Computed values

Q: What does DFT (PBEsol) give for InGa4P2As3 (space group R3m) (at 4 GPa)?
A: The volume is 21.6 Å³/atom.

Task: estimate the optB88-vdW result for Na<sub>5</sub>NCl<sub>2</sub> (space group R-3m, rhombohedral).
Answer: volume 21.2 Å³/atom

Q: What does EAM (force field) give for Pd (space group Fm-3m)?
A: The volume is 14.7 Å³/atom.
Experiment gives Pd (Fm-3m) a volume of 14.71 Å³/atom (diffraction).

Q: What does DFT (PBEsol) give for FeIn (space group Pm-3m, cubic)?
A: The volume is 15.4 Å³/atom.

Q: What does SG4 give for ZrIn<sub>3</sub> (space group Fmmm, orthorhombic)?
A: The volume is 21.8 Å³/atom.

Task: estimate the PBEsol+D3 result for Zn<sub>2</sub>OCl<sub>2</sub> (space group P-3m1, trigonal).
Answer: volume 15.3 Å³/atom

Q: What does r²SCAN+SOC give for Mg<sub>4</sub>RhPd<sub>2</sub>Au (space group R-3m, rhombohedral)?
A: The volume is 15.8 Å³/atom.

Q: What does DFT (PBEsol) give for Pd<sub>6</sub>Pt<sub>2</sub>Ag (space group Immm, orthorhombic)?
A: The volume is 14.8 Å³/atom.

Task: estimate the MACE-MPA-0 (machine-learned potential) result for NbAuIn<sub>2</sub> (space group P4/mmm, tetragonal).
Answer: volume 19.6 Å³/atom

Task: estimate the DFT (PBEsol) result for Sc<sub>4</sub>CuRu<sub>3</sub> (space group Im-3m, cubic).
Answer: volume 16.0 Å³/atom

Task: estimate the GFN1-xTB (tight binding) result for Ga<sub>6</sub>P<sub>5</sub>Sb (space group P3m1, trigonal).
Answer: volume 23.5 Å³/atom

Task: estimate the DFT (PBEsol) result for FrFeF6 (space group R-3m) (remark: doubtful: two programs disagree under PBEsol).
Answer: volume 18.0 Å³/atom

Q: What does DFT (r2SCAN) give for MgCd<sub>2</sub>Zn<sub>3</sub>S<sub>6</sub> (space group P3m1, trigonal)?
A: The volume is 21.9 Å³/atom.

Task: estimate the TM result for Ca<sub>2</sub>MgSnN (space group P4/mmm, tetragonal).
Answer: volume 20.9 Å³/atom

Task: estimate the PET-OMAD-S (machine-learned potential) result for Zr<sub>8</sub>ZnCdGa<sub>2</sub> (space group P422, tetragonal).
Answer: volume 20.1 Å³/atom

Q: What does hybrid DFT (HSE06) give for YPdZn4 (space group R3m)?
A: The volume is 17.0 Å³/atom.

Q: What does optB88-vdW give for CaRu<sub>2</sub>C<sub>2</sub> (space group Fddd, orthorhombic)?
A: The volume is 13.8 Å³/atom.

Q: What does optB88-vdW give for Ba<sub>2</sub>SrSO<sub>6</sub> (space group Fm-3m, cubic)?
A: The volume is 14.0 Å³/atom.

Q: What does DFT (PBEsol) give for ZrO<sub>2</sub> (space group P4<sub>2</sub>/nmc, tetragonal) (+3% uniaxial strain parallel to [100])?
A: The volume is 11.2 Å³/atom.
Measurements on unstrained ZrO2 (P42/nmc) find a volume of 11.13 Å³/atom (diffraction).

Q: What does MACE-MPA-0 (machine-learned potential) give for CdSnTeO<sub>6</sub> (space group P312, trigonal)?
A: The volume is 13.5 Å³/atom.

Q: What does hybrid DFT (HSE06) give for CaIn<sub>2</sub>SnO<sub>6</sub> (space group R3, rhombohedral) (at 3 gigapascals)?
A: The volume is 12.7 Å³/atom.

Task: estimate the r²SCAN+D3(BJ) result for trigonal Se (space group P3<sub>1</sub>21, trigonal) (at 4 gigapascals).
Answer: volume 23.0 Å³/atom
Measurements on Se (P3221) at ambient pressure find a volume of 27.10 Å³/atom (diffraction).

Q: What does SCAN give for MgZnO<sub>2</sub> (space group P3m1, trigonal) (under biaxial strain of +1% in the (0001) plane)?
A: The volume is 11.8 Å³/atom.

Task: estimate the DFT (r2SCAN) result for CoGe4 (space group Ccce) (remark: doubtful).
Answer: volume 16.5 Å³/atom